Calculations on an iron dopant on a zinc site (Fe$_{Zn}$) (next to 3 Se and 1 Te) in Zn$_3$Se$_2$Te (C222, No. 21) (1 in 12) with HSE06 yield an energy of substitution of 0.44 eV. Experimentally, undoped AlBaBO3F2 (P-62c) has an optical gap of 7.52 eV (UV absorption edge). Calculations on a neutral aluminum-on-barium antisite (Al$_{Ba}$) in AlBaBO$_3$F$_2$ (P6$_3$/m, No. 176) (48-atom cell) with r²SCAN0 (remark: doubtful) yield a calculated width of the largest electronic gap close to E$_F$ of 3.949 eV. Calculations on the BiLi$_2$RbCl$_6$(11$\bar{2}$0) surface (R$\bar{3}$, No. 148) (9.9 Å film) with EV93 (remark: doubtful: the cell's symmetry or starting geometry may have kept it from a lower structure) yield an electron affinity χ of 3.25 eV. Calculations on ordered Na$_{0.5}$Li$_{0.5}$O (P$\bar{6}$m2, No. 187) with WC yield an elastic constant C$_{11}$ of 11.59 GPa, an elastic constant C$_{12}$ of 180.1 GPa, an elastic constant C$_{13}$ of -5.64 GPa, an elastic constant C$_{33}$ of 159.7 GPa, an elastic constant C$_{44}$ of -15.89 GPa and an energy of mixing ΔE$_{mix}$ (reference states: LiO and NaO, both in space group P$\bar{6}$m2) of 166.4 meV atom⁻¹. Calculations on ScPtGa (P-62m) with PBEsol yield an elastic constant C$_{33}$ of 139.9 GPa, an elastic constant C$_{44}$ of 63.74 GPa and a VRH Poisson's ratio of 0.335. Calculations on NiPtFe$_2$ (R$\bar{3}$m, No. 166) with MACE-MPA-0 (machine-learned potential) (remark: without LO-TO splitting) yield a maximum zone-center phonon frequency (no LO-TO splitting) of 242 cm^-1. With r2SCAN, we obtain for a neutral Ge vacancy (next to 4 Si) in SnSi2Ge3 (P63mc) (36-atom cell, from the pure elements) a defect formation energy of 2.87 eV. Calculations on a neutral vacant platinum site (Va$_{Pt}$) (5-fold site) in Ga$_7$Pt$_4$Sr$_3$ (P$\bar{1}$, No. 2) (28-atom cell, from the pure elements) with r2SCAN yield a defect formation energy of 2.31 eV. Calculations on a 2D slab of Ga$_2$In$_2$Se$_3$Te (Pm, No. 6) (2 layers) with vdW-DF (remark: doubtful) yield an electron affinity χ of 4.85 eV. With LDA, we obtain for a 2D slab of PdSeS (P3m1, No. 156) (1 layer) (remark: doubtful) an electron affinity χ of 4.54 eV. With PET-MAD-S 1.6 (machine-learned potential), we obtain for Pd$_5$ScGe$_2$ (Immm, No. 71) a volume per atom of 16.6 Å³ per atom. With r2SCAN, we obtain for a neutral vacant nickel site (Va$_{Ni}$) in GaNi$_4$Sc (F$\bar{4}$3m, No. 216) (24-atom cell, from the pure elements) a defect formation energy of 1.37 eV. Calculations on a neutral vacant gallium site (Va$_{Ga}$) (site 1 of 4) in Ga$_6$N$_5$P (R3, No. 146) (24-atom cell) with HSE06 yield a calculated occupied-unoccupied gap of 0.000 eV. With WC, we obtain for an indium dopant on a gallium site (In$_{Ga}$) in GaAu$_2$BaGe (Cmme, No. 67) (1 in 6) (remark: doubtful: it includes the strain energy of another functional's geometry) an energy of substitution of 0.17 eV. With r²SCAN+rVV10, we obtain for Ni$_2$Co$_3$Fe$_2$ (R3m, No. 160) a net spin moment of 1.77 μ_B/atom. Calculations on GeSi7 (R-3m) (under +0.8% of biaxial strain in the (0001) plane ({111} on the underlying cubic axes)) with PBEsol yield a near-Fermi-level density of states (DOS, window half-width ≈ 0.4 eV) of 0.482 states/eV per atom.